Within GFN1-xTB (tight binding), the tin germanide SnGe (P6_3mc) is found to have a cell volume per atom of 28.3 Å3/atom. NiAs-type manganese(II) selenide (P6_3/mmc) was studied in r2SCAN, where its cell volume per atom equals 19.7 Å3/atom. In experiments on MnSe (P63mc), the volume is 24.70 Å³/atom (diffraction). the molybdenum tin sulfide Mo2Sn3S10 (C2/m) (-2.4% uniaxial strain along [010]) was studied in rev-vdW-DF2, where its strain energy per atom equals 4.609 meV atom⁻¹ and its applied uniaxial stress (σ > 0 for tension) equals -2.990 GPa. Within PBE, the yttrium silver antimonide YAgSb2 (P4/nmm) is found to have a ΔHf of -0.62 eV per atom.